DFT results

compound & symmetry & system & functional & remark & result & observed \\
\hline
LuAsO4 & I41/amd & - & DFT-LDA & - & average volume per atom 12.3 Å³ per atom & volume 12.53 Å³/atom (diffraction) \\
MgCdTe$_2$ & P3m1 & - & GGA-PBE & - & average volume per atom 35.4 Å³ per atom & - \\
beta-Li$_3$N & - & - & HSE06@PBE & - & calculated band gap E$_g$ 2.33 eV & Li3N (P6/mmm): band gap 2.2 eV (300 K) \\
V & Im$\bar{3}$m & at 12 GPa & GGA-PBEsol & - & lattice parameter a 2.906 Å; density 6.894 g/cm³; mean nearest-neighbour distance 2.517 Å; shortest V–neighbor distance in the first coordination shell 2.517 Å; maximum distance from V to its first-shell neighbors 2.517 Å; ΔV/V -5.356 % & V (bcc, Im-3m) at ambient pressure: a = 3.03 Å; V (cubic, Im-3m) at ambient pressure: density 6 g/cm³ \\
CdIn2S4 & Fd-3m & - & MS2 & - & hole eff. mass (directional harmonic avg.) 0.970 m₀ & hole mass 0.3 m_e \\
3R-CaSi$_2$ & - & at 2 GPa & PET-MAD-S 1.6 (machine-learned potential) & - & average volume per atom 21.8 Å³ per atom & CaSi2 (P-3m1) at ambient pressure: volume 22.25 Å³/atom (diffraction) \\
NaN$_3$ & R$\bar{3}$m & - & PET-OMAD-S (machine-learned potential) & without LO-TO splitting & maximum zone-center phonon frequency (no LO-TO splitting) 2196 cm^-1 & - \\
hcp Ru & - & at 4.5 GPa & DFT-LDA & without LO-TO splitting & maximum zone-center phonon frequency (no LO-TO splitting) 278 cm^-1 & - \\
ScYGaN$_3$ & P3m1 & - & GGA-PBEsol & - & low-frequency dielectric constant 50.6 & - \\
zinc-blende GaAs & F-43m & -2% biaxial strain in the (001) plane & GGA-PBEsol & - & average volume per atom 22.2 Å³ per atom & unstrained GaAs (F-43m): volume 22.59 Å³/atom (diffraction) \\
half-Heusler ZrNiSn & F-43m & - & PET-OMAD-S (machine-learned potential) & without LO-TO splitting & maximum zone-center phonon frequency (no LO-TO splitting) 227 cm^-1 & - \\
CoCuAl$_2$ & Fm$\bar{3}$m & - & GGA-PBEsol & - & density 6.080 g/cm³; mean nearest-neighbour distance 2.501 Å; lattice parameter a 5.777 Å; mean distance between the cobalt site and the 8 closest atoms 2.501 Å & - \\
wurtzite SiGe & P63mc & -0.8% biaxial strain in the (0001) plane & Tersoff (force field) & - & average volume per atom 21.0 Å³ per atom & - \\
Sc$_2$GaN$_3$ & I4/mmm & -4.5% uniaxial strain along [001] & GGA-PBEsol & doubtful: the gap is so narrow that the bands may be inverted & hole eff. mass (directional harmonic avg.) 0.367 m₀ & - \\
SnSi2 & I-4m2 & on the lattice of GeSi2 & GGA-PBEsol & - & electronic DOS in a window of about ±0.2 eV centered on the Fermi energy 0.041 states/eV per atom & - \\
ScTi$_3$N$_4$ & Pm$\bar{3}$m & - & GGA-PBEsol & - & isotropic aggregate V$_P$ 10.13 km s⁻¹; transverse wave speed c$_T$ in a polycrystalline solid 6.118 km s⁻¹; θ$_D$^el 943.8 K & - \\